* manganese(II) chloride (space group No. 122): r2SCAN+U+rVV10 density ρ 2.66 g/cm^3, formation energy ΔEcp relative to the most competing phases 100 meV atom⁻¹; vs experimental value: MnCl2 (scacchite, R-3m): density = 2.98 g/cm³ (specific gravity)
* SiTe3Y (space group No. 14): r2SCAN+rVV10 ΔHf -0.87 eV/atom
* Be2C2Cr (space group No. 194), spin polarisation off: r2SCAN meta-GGA density ρ 4.30 g/cm^3, cohesive energy Ec 5.32 eV/atom, D(EF) 0.13 per eV per atom
* Bi3Ca2MgRb3 (space group No. 67): HSE06 hybrid DFT theoretical band gap 1.24 eV
* MnNb2O6 (space group P42/mnm): r2SCAN meta-GGA ΔHf -2.72 eV/atom
* Li2BeSiO4 (space group Pc): the RPA on the volume (on PBEsol's orbitals) RPA atomic volume 8.84 Å³/atom; vs experimental value: volume = 8.88 Å³/atom (diffraction)
* EuW2Si2N (space group P4/mmm): r2SCAN meta-GGA largest atomic magnetic moment 6.61 μB, volume magnetization μ0M 0.82 T, magnitude of the spin polarization at the Fermi level 33 %, E(lowest non-FM order) − E(FM) 7 meV per magnetic atom
* pentavanadium octasulfide (space group No. 12): r2SCAN meta-GGA density ρ 3.76 g/cm^3, formation energy ΔEcp relative to the most competing phases -21 meV atom⁻¹, cohesive energy Ec 4.81 eV/atom; vs experimental value: density = 3.9 g/cm³ (single crystal, F2/m setting, measured density)
* CuRb2S4Ta (space group No. 70): HSEsol ΔHf -1.22 eV/atom
* Sm2FeSbO7 (space group Imma): r2SCAN+U atomic volume 12.7 Å³/atom
* F6LiNaSr2 (space group No. 14): HSE06 hybrid DFT theoretical band gap 9.38 eV
* CdRuY4 (space group No. 216): r2SCAN meta-GGA ΔHf -0.33 eV/atom
* K2LiRhCl6 (space group Fm-3m): r2SCAN+rVV10 atomic volume 22.8 Å³/atom
* AlBBaO4 (space group No. 173): HSE06 hybrid DFT theoretical band gap 6.33 eV
* H6KPd2Yb (space group No. 225): r2SCAN meta-GGA ΔHf -0.42 eV/atom
* C5Mo2Sc2V (space group No. 194): r2SCAN meta-GGA net spin moment 0.00 μ_B/atom